Within PBE+rVV10L, the (110) surface of CoSbO4 in Imma (8.4 Å film) is found to have an electron affinity χ of 5.07 eV. A 2D form of HfSSe in No. 12 (3L) was studied in PBE+D3(BJ) (remark: doubtful), where its CBM effective mass equals 0.33 mₑ. ordered Ge0.75Si0.25 in No. 166 was studied in GFN1-xTB (tight binding), where its calculated gap between the highest occupied and lowest unoccupied levels equals 0.099 eV. A (11-20)-oriented surface of ordered MgCl1.5Br0.5 in No. 187 (6.5 Å thick) was studied in LDA, where its electron affinity χ equals 4.10 eV. Within PBE+D3(BJ), a (110)-oriented surface of rock-salt KF (7.5 Å thick) is found to have an electron affinity χ of 0.93 eV. Pb replacing In (site 3 of 4) in Ga3In4P6As in No. 8 (doped with 12.5% lead) was studied in PBEsol, where its lattice parameter a equals 17.71 Å, its unit cell dimension b equals 4.047 Å, its c equals 9.996 Å, its avg. dopant–NN distance (4 neighbors) equals 2.679 Å and its change in average atomic volume equals 1.683 %. Within r2SCAN+SOC, GaAuLi2 in No. 216 is found to have a calculated E_gap of 0.00 eV. Within HSE06, a (001)-oriented surface of TcAgO4 in No. 88 (11.1 Å thick) is found to have an electron affinity χ of 5.63 eV. A (11-20)-oriented surface of HgCd2S2Se in No. 156 (6.4 Å thick) was studied in PET-OMAD-S (machine-learned potential), where its γ_surf equals 0.35 J m⁻². AlGaInPAs2 in No. 6 was studied in PBEsol, where its mean atomic volume equals 23.6 A^3/atom. Within LDA, the (10-10) surface of Co2NiSi6 in P-3m1 (9.8 Å film) is found to have a WF of 5.19 eV. The (100) surface of Ga2AlP3 in Imm2 (5.8 Å film) was studied in PBE, where its electron affinity χ equals 5.00 eV. Within RPBE, ScZr3Hf4Si4Ge4 in No. 8 (remark: doubtful: it includes the strain energy of another functional's geometry) is found to have an E_f of -0.72 eV atom⁻¹. ordered Ta0.375Nb0.625N in No. 6 was studied in PBEsol, where its lattice parameter a equals 5.112 Å, its unit cell dimension b equals 5.529 Å, its c equals 5.911 Å and its β (conventional cell) equals 90.01 degrees. Within PBEsol, a (10-10)-oriented surface of Fe2P-type Pd2Ge (5.8 Å thick) (remark: doubtful) is found to have an electronic DOS in a window of about ±0.2 eV centered on the Fermi energy of 0.330 states/eV per atom. MnFe2 in P-3m1 was studied in PET-OMat-S (machine-learned potential), where its elastic stiffness coefficient c44 equals 67.72 GPa, its Poisson's ratio (Hill) equals 0.323, its polycrystalline longitudinal sound velocity equals 5.912 km s⁻¹, its transverse sound velocity v_t of the polycrystalline aggregate equals 3.023 km s⁻¹ and its Debye temperature Θ_D from the average sound velocity equals 451.1 K. Within PBEsol, neutral antisite Sn on the Cd sublattice in Sn2CdTe3 in No. 164 (supercell size: 24 atoms) (remark: doubtful) is found to have an electronic DOS in a window of about ±0.4 eV centered on the Fermi energy of 0.179 states/eV per atom. Pt2Mo-type VNi2 in Immm was studied in PET-MAD-S 1.6 (machine-learned potential), where its mean atomic volume equals 11.1 A^3/atom. Measurements on it find a volume of 11.57 Å³/atom (diffraction). ordered In0.5Ga0.5N in No. 31 was studied in PET-MAD-S 1.6 (machine-learned potential), where its E_f equals -0.35 eV atom⁻¹. A (10-10)-oriented surface of hexagonal CdTe in No. 186 (3.9 Å thick) was studied in PBEsol, where its electron affinity χ equals 3.31 eV. In the lab, CdTe (zinc blende, F-43m) shows an electron affinity of 4.28 eV (300 K). Within PW91, V2TiHfO8 in No. 21 is found to have an electronic DOS in a window of about ±0.4 eV centered on the Fermi energy of 0.438 states/eV per atom, a spin polarization near the Fermi level of 87.55 % and a maximum local spin moment of 0.933 μ_B. A (11-20)-oriented surface of ordered Mg0.5Zn0.5O in No. 156 (4.9 Å thick) was studied in LDA, where its calculated smallest direct gap equals 2.223 eV. When Mg0.5Zn0.5O (alloy, P63mc) is measured, the band gap is 4.5 eV (film). Y replacing Zr in ZrO2 in No. 68 (+2% (110) epitaxial strain, dopant fraction 1/8) was studied in LDA (remark: doubtful: it includes the strain energy of another functional's geometry), where its substitution energy equals 1.98 eV. Within PBE0@PBE, a (11-20)-oriented surface of RbO3Br in No. 160 (9.2 Å thick) is found to have a calculated smallest direct gap of 6.581 eV. Cd2Zn2SSeTe2 in No. 6 was studied in PBE (remark: doubtful: it includes the strain energy of another functional's geometry), where its excess enthalpy over a mechanical mixture of R3m Cd4SSeTe2 and R3m Zn4SSeTe2 equals 11.66 meV per atom. A (111)-oriented surface of L12 Al3Hf (21.1 Å thick) was studied in r²SCAN, where its electronic DOS in a window of about ±0.2 eV centered on the Fermi energy equals 0.373 states/eV per atom. Neutral antisite S on the Pb sublattice (next to 6 Te) in SnPb4S2Te3 in No. 12 (30-site supercell, all Δμ = 0 relative to the elemental phases) was studied in PBEsol, where its formation energy E_f equals 1.98 eV. Within PBEsol, PbSnSi4Ge6 in No. 6 is found to have an electronic DOS in a window of about ±0.4 eV centered on the Fermi energy of 0.062 states/eV per atom. Within PBEsol, neutral interstitial Cd in beta-In2CdSe4 in No. 82 (35-site supercell, all Δμ = 0 relative to the elemental phases) is found to have a formation energy E_f of 1.34 eV. Within B3LYP, a (100)-oriented surface of TiGeO4 in No. 65 (6.4 Å thick) is found to have a calculated smallest direct gap of 4.633 eV. Within PBE+D3, the neutral Si vacancy (site 1 of 2) in GeSi2N4 in No. 9 (supercell size: 28 atoms) is found to have a total spin magnetic moment of the cell of 4 μ_B and a maximum local spin moment of 0.770 μ_B. Ni2SrGe2 in No. 139 was studied in PBE, where its electronic DOS in a window of about ±0.2 eV centered on the Fermi energy equals 0.628 states/eV per atom.